* ScAgTi2O6 in I-42m: PET-OMat-S (machine-learned potential) (remark: without LO-TO splitting) maximum zone-center phonon frequency (no LO-TO splitting) 777 1/cm
* Sc2VN3 in P-3m1: r2SCAN DOS near E_F (about ±0.2 eV) 0.259 states/eV per atom
* Ge3Si8C in Cm, -3% uniaxial strain along [100]: LDA+SOC calculated E_g 0.0 eV
* BaMnSb2 in I4/mmm, +2.4% biaxial strain in the (001) plane: MACE-MPA-0 (machine-learned potential) (remark: not the ground state) volume 32 Å^3/atom [measured: unstrained BaMnSb2 (I4/mmm): volume 31.22 Å³/atom (diffraction)]
* Co6Zn2CSe in P4/mmm: MACE-MPA-0 (machine-learned potential) (remark: without LO-TO splitting) maximum zone-center phonon frequency (no LO-TO splitting) 916 1/cm
* MnZnO2 in Cm: MACE-MPA-0 (machine-learned potential) (remark: doubtful) volume 13 Å^3/atom
* Zr4HfO10 in R-3m: B3LYP+D3(BJ)-ATM calculated lowest direct bandgap 5.748 eV
* wurtzite MgO: PBE G_H 47.94 GPa, Hill-averaged Young's modulus 126.2 GPa, elastic constant C11 191.9 GPa, elastic constant C12 94.84 GPa, elastic constant C13 88.15 GPa [measured: MgO (Fm-3m): shear modulus 130.2 GPa (experimental value quoted from Sinogeikin and Bass); MgO (cubic, Fm-3m): Young's modulus 320 GPa]
* Hf2ZrCN2 in P-3m1: PET-OMat-S (machine-learned potential) elastic constant C44 165.2 GPa, ν (Hill average) 0.242, longitudinal acoustic velocity (polycrystalline average) 6.286 km/s, transverse wave speed c_T in a polycrystalline solid 3.668 km/s, Debye temperature from elastic constants 527.3 K
* vacancy-ordered double perovskite Cs2SnCl6: LDA volume 28 Å^3/atom [measured: volume 30.78 Å³/atom (diffraction)]
* HfTiTa2Si4 in Pmm2: PBE formation energy -0.3 eV/atom
* Mn3Ir in P63/mmc, -2.25% uniaxial strain along [1-100], other dimensions held: PBE+SOC DOS near E_F (about ±0.2 eV) 1.082 states/eV per atom
* WMoS2Se2 in P3m1, -0.5% biaxial strain in the (0001) plane: PBE+D3(BJ) electron effective mass 0.50 mₑ
* ScTaO4 in Cmc21: PBEsol formation energy -3.2 eV/atom
* In2Te5 in I4/m: PBEsol bulk modulus 20 GPa
* CuCd5O6 in P31m: PBEsol+D3(BJ) (remark: doubtful: it includes the strain energy of another functional's geometry) formation energy -0.8 eV/atom
* TaWSSe3 in P3m1, -3% uniaxial strain along [11-20]: PBE+D3(BJ) mean lateral strain ε_lat 0.554 %
* La2PbGeO6 in I4/m: MACE-MPA-0 (machine-learned potential) (remark: without LO-TO splitting) maximum zone-center phonon frequency (no LO-TO splitting) 646 1/cm
* Li3InAs2Mo2O14 in P-1: r2SCAN (remark: doubtful) reciprocal of the direction-averaged inverse hole effective mass 3.233 mₑ
* Pb2GeS3 in P3m1, on the lattice of Pb2GeSe3: PBEsol reciprocal of the direction-averaged inverse hole effective mass 0.255 mₑ
* WSe3 in P-421m: PET-OMAD-S (machine-learned potential) (remark: doubtful: it relaxed to a cell whose proportions differ from the given one's by over 8%) volume 35 Å^3/atom
* PtAl in R-3m: PBEsol longitudinal acoustic velocity (polycrystalline average) 4.669 km/s, transverse wave speed c_T in a polycrystalline solid 2.219 km/s, Debye temperature from elastic constants 303.5 K
* Si2CGe in Pm: PET-OMat-S (machine-learned potential) volume 16 Å^3/atom
* InGa2SbBi2 in P3m1: r2SCAN+D3(BJ) DOS near E_F (about ±0.2 eV) 0.042 states/eV per atom
* cubic LaTiO3 in Pm-3m: PBEsol DOS near E_F (about ±0.2 eV) 0.394 states/eV per atom
* Ag2PNS4 in Cm, -0.8% biaxial strain in the (001) plane: PBE+D3(BJ) a 9.281 Å, b lattice parameter 3.460 Å, lattice constant c 9.236 Å, volumetric mass density 4.368 g/cm^3, average nearest-neighbor distance 2.034 Å, minimum first-shell distance around N 1.642 Å
* WMoS4 in P-6m2, +3.6% uniaxial strain along [0001]: LDA volume 18 Å^3/atom
* Ta2NbCrN4 in P3m1, -1.5% biaxial strain in the (11-20) plane: PBE magnetic moment per atom 0.1 Bohr magnetons per atom
* InGaAlP3 in Cm: PET-OMat-S+D3(BJ) (machine-learned potential) Debye temperature from elastic constants 385.4 K
* Mg2CdZn2Se5 in R3m: MACE-MPA-0 (machine-learned potential) volume 26 Å^3/atom
* GeSb2S4, two-dimensional crystal, on the lattice of GeSb2Se4: PW91 (remark: doubtful) DOS near E_F (about ±0.2 eV) 0.139 states/eV per atom
* Sr2CrOF6 in Cc: PBE+U a 11.07 Å, b lattice parameter 8.889 Å, lattice constant c 6.866 Å, conventional unit-cell parameter β 125.0 deg